When a two-dimensional crystal of titanium(III) bromide is calculated with DFT-PBEsol, the E_vac − EF is 4.89 eV.

We ran MACE-MPA-0 (machine-learned potential) on Ca2Mg2OF6 (space group Pmmn) (biaxially strained by -2% in the (001) plane) and found that its volume per atom is 12.7 Å3/atom.

We ran DFT (LDA) on Ge11C (space group Cm) and found that its average DOS within approximately ±0.4 eV of the Fermi level is 0.099 states/eV per atom.

When Pt3IrSi4 (space group Pm) (biaxially strained by +3% in the (001) plane) is calculated with DFT-PBE, the cell parameter a is 5.719 Å, the b-axis lattice constant is 3.718 Å, the lattice parameter c is 5.869 Å, the calculated density is 11.84 g/cm³, the mean distance to the closest neighbouring atom is 2.433 Å and the minimum first-shell distance around Pt is 2.421 Å.

When Sn2GeC (space group Pmm2) is calculated with DFT (LDA), the average DOS within approximately ±0.2 eV of the Fermi level is 0.317 states/eV per atom and the average band velocity magnitude at EF is 7.117 10⁵ m/s.

When La2MnTiO6 (space group Fm-3m) is calculated with DFT (LDA), the average DOS within approximately ±0.2 eV of the Fermi level is 0.291 states/eV per atom, the spin polarisation near the Fermi level is -97.26 % and the largest local magnetic moment (spin contribution) is 1.193 μ_B.

When PdPb2 (space group I4/mcm) (biaxially strained by +1.5% in the (001) plane) is calculated with DFT (LDA), the average DOS within approximately ±0.2 eV of the Fermi level is 0.517 states/eV per atom.

We ran DFT-PBE on CaS3 (space group Pmm2) (remark: doubtful) and found that its average DOS within approximately ±0.2 eV of the Fermi level is 0.167 states/eV per atom.

We ran DFT-HSE06 on ZnHgSeTe (space group R3m) and found that its calculated band gap is 0.28 eV.

We ran HSE06@PBE on wolframite-type gallium orthotantalate and found that its calculated band gap is 5.28 eV. In the lab, it shows a band gap of 4.61 eV (powder, diffuse reflectance).

When KNaVF6 (space group F-43m) (biaxially strained by +2% in the (001) plane) is calculated with rSCAN, the largest local magnetic moment (spin contribution) is 0.949 μ_B.

When InGa2P3 (space group I-4m2) (biaxially strained by +2.25% in the (110) plane) is calculated with GFN1-xTB (tight binding), the E(ε) − E(0) is 7.359 meV/atom and the mean in-plane stress σ∥ (positive = tensile) is 2.180 GPa.